Simulation summary

compound; symmetry; method; V/N [Å³/atom]; experiment
molybdenum sulfide selenide; C2/m, monoclinic; PBE+D3(BJ); 19; -
Ga2NAs; P3m1, trigonal; MACE-MPA-0 (machine-learned potential); 17; -
ScGaIn2O6; R3, rhombohedral; DFT (LDA); 11; -
GaAl3N4; Pmn21, orthorhombic; CHGNet 0.3.0 (machine-learned potential); 11; -
AgPb4; Ccce; DFT-PBEsol; 28; -
Al4As2PSb; Cm, monoclinic; PET-OMat-S (machine-learned potential); 24; -
silicon carbide; Cm, monoclinic; DFT (r2SCAN); 11; SiC (R3m): volume = 10.34 Å³/atom (diffraction)
AlGa3B4N4As4; P-6m2, hexagonal; MACE-MPA-0+D3(BJ) (machine-learned potential); 15; -
anatase titanium dioxide; I41/amd, tetragonal; DFT-PBEsol; 11; volume = 11.36 Å³/atom (diffraction)
thortveitite (scandium disilicate); C2/m, monoclinic; DFT-PBE; 12; volume = 11.47 Å³/atom (diffraction)
Ca2TeSe; P4/mmm, tetragonal; PET-OMat-S (machine-learned potential); 30; -
Ba2ZrNbO6; P4/mmm, tetragonal; SevenNet-0 (machine-learned potential); 15; -
In3AsSb2; P3m1, trigonal; DFT-PBEsol; 32; -
CdHgS2; P3m1, trigonal; Stillinger-Weber (force field); 25; -
CuAu-ordered InGaSb2; P-4m2; r²SCAN+D4; 32; -
Cd3ZnS2Se2; Pmm2; Stillinger-Weber (force field); 25; -
VWSi4; Cmmm; DFT-PBEsol; 13; -
LiMgOs2O6; R32; MACE-MPA-0 (machine-learned potential); 10; -
FePtNi; Imm2, orthorhombic; DFT-PBE; 13; -
zinc-blende aluminum phosphide; F-43m, cubic; GFN1-xTB (tight binding); 21; -
Hf2Sn2S3Te3Se2; Pm, monoclinic; PBE+D3(BJ); 27; -
WP2; P-6m2; DFT-PBE; 17; WP2 (Cmc21): volume = 14.64 Å³/atom (diffraction)
Ga2S3; R-3; DFT-PBE; 19; Ga2S3 (Cc): volume = 21.34 Å³/atom (294 K, diffraction)
B2 MgLi; Pm-3m; MEAM (force field); 20; -
manganese ditelluride; Pa-3, cubic; PET-OMat-S (machine-learned potential); 21; volume = 27.89 Å³/atom (diffraction)
Pd2Pt4Ge3; Amm2; PET-OMat-S (machine-learned potential); 16; -
Ge3Si3N8; R-3m, rhombohedral; DFT-PBE; 9; -
Cd2In3AlO8; R-3m, rhombohedral; DFT-PBEsol; 13; -
HfZrS4; P-3m1, trigonal; PBE+D3(BJ); 22; -
Ni2Ge3; P-3m1, trigonal; SevenNet-l3i5 (machine-learned potential); 15; -
Mg2CdZn3O6; P31m, trigonal; MACE-MPA-0 (machine-learned potential); 13; -
GaBi2AlO6; R3, rhombohedral; DFT-PBEsol; 11; -